{"compound": "In3Ni2", "space_group": "P-3m1, no. 164", "system": "(01-12) slab, without spin polarization", "method": "r2SCAN", "WF [eV]": 4.56}
{"compound": "Y3MoO6", "space_group": "R-3", "method": "r2SCAN+U", "bulk modulus B [GPa]": 159}
{"compound": "Gd2ZrO5", "space_group": "C2/c", "method": "r2SCAN", "magnetic moment per atom [Bohr magnetons per atom]": 0.00}
{"compound": "Mo3N2", "space_group": "R-3m, no. 166", "system": "neutral nitrogen-site vacancy (V(N))", "method": "r2SCAN", "total magnetic moment change ΔM upon vacancy formation [Bohr magnetons]": 0.00}
{"compound": "FeSr2SbO6", "space_group": "C2/m, no. 12", "system": "(100) slab", "method": "band alignment (HSE06, as a correction to r2SCAN+rVV10)", "remark": "from the mean of two faces 2.2 eV apart; about 1.6 eV more on a face of like energy", "VBO for holes coming from InP (HSE06, most stable face) [eV]": -0.08}
{"compound": "Zn11Gd3", "space_group": "Immm, no. 71", "system": "(012) slab", "method": "r2SCAN", "WF [eV]": 3.80}
{"compound": "InCa3O", "space_group": "Pm-3m, no. 221", "method": "r2SCAN", "cell volume per atom [Å^3/atom]": 23.0}
{"compound": "Tb2CaSe4", "space_group": "P2/m, no. 10", "method": "HSE06", "remark": "4f levels left out", "computed VBM–CBM gap [eV]": 1.84}
{"compound": "1T-CrTe2", "method": "r2SCAN+rVV10", "remark": "the magnetic order is undecided", "magnetic moment per atom [Bohr magnetons per atom]": 0.85, "measured": "saturation moment per atom 0.5667 μB"}
{"compound": "AlCuZr", "space_group": "Imma, no. 74", "method": "r2SCAN", "largest site-resolved magnetic moment [Bohr magnetons]": 0.61, "magnetization [T]": 0.25, "modulus of the electron spin polarization P(EF) [%]": 2, "E(lowest non-FM order) − E(FM) [meV per magnetic atom]": 28}
{"compound": "Zr8Mg", "space_group": "Cmcm, no. 63", "system": "(001) slab", "method": "r2SCAN", "surface energy [J/m2]": 1.59}
{"compound": "Zr4PSe5", "space_group": "C2/m, no. 12", "method": "r2SCAN+rVV10", "formation energy [eV/atom]": -1.51}
{"compound": "Rh2Cr2N", "space_group": "R-3m, no. 166", "method": "r2SCAN+rVV10", "magnetic moment per atom [Bohr magnetons per atom]": 0.00}
{"compound": "pyrochlore Mn2Y2O7", "system": "(211) slab", "method": "r2SCAN", "remark": "with the H2O split", "adsorption energy of H2O at a cation site [eV]": -3.35}
{"compound": "In36OsTe17Se18", "space_group": "Cm", "method": "r2SCAN+rVV10", "ρ_calc [g/cm³]": 5.75, "ΔE vs. competing phases [meV/atom]": 81, "cohesive energy Ec [eV/atom]": 3.16, "electronic density of states at the Fermi level N(EF) [per eV per atom]": 0.00}
{"compound": "V3Ta2C4", "space_group": "C2/m, no. 12", "system": "(001) slab", "method": "r2SCAN", "surface energy [J/m2]": 2.26}
{"compound": "RuZr3Ba2F20", "space_group": "P1, no. 1", "method": "r2SCAN", "ρ_calc [g/cm³]": 4.30, "ΔE vs. competing phases [meV/atom]": 51, "cohesive energy Ec [eV/atom]": 5.42}
{"compound": "BeZnGe2N4", "space_group": "Pc, no. 7", "method": "r2SCAN", "cell volume per atom [Å^3/atom]": 10.2}
{"compound": "Ag16Cu8OsO32P7", "space_group": "P1, no. 1", "method": "r2SCANh", "ρ_calc [g/cm³]": 6.35, "ΔE vs. competing phases [meV/atom]": 106}
{"compound": "MnV3Ta2", "space_group": "R-3m, no. 166", "system": "(20-25) slab, without spin polarization", "method": "r2SCAN", "surface energy [J/m2]": 3.59}
{"compound": "AuK3I6", "space_group": "P21/c, no. 14", "method": "r2SCAN+rVV10", "magnetic moment per atom [Bohr magnetons per atom]": 0.00}
{"compound": "Zn12Mg3CaTe16", "space_group": "I-4m2, no. 119", "system": "(100) slab", "method": "r2SCAN", "surface energy [J/m2]": 0.31}
{"compound": "V6LiSe8", "space_group": "P1, no. 1", "method": "r2SCAN+rVV10", "remark": "the magnetic order is undecided", "largest site-resolved magnetic moment [Bohr magnetons]": 1.68, "magnetization [T]": 0.12, "modulus of the electron spin polarization P(EF) [%]": 8}
{"compound": "WMn3O6", "space_group": "R3, no. 146", "method": "r2SCAN+U", "bulk modulus B [GPa]": 144}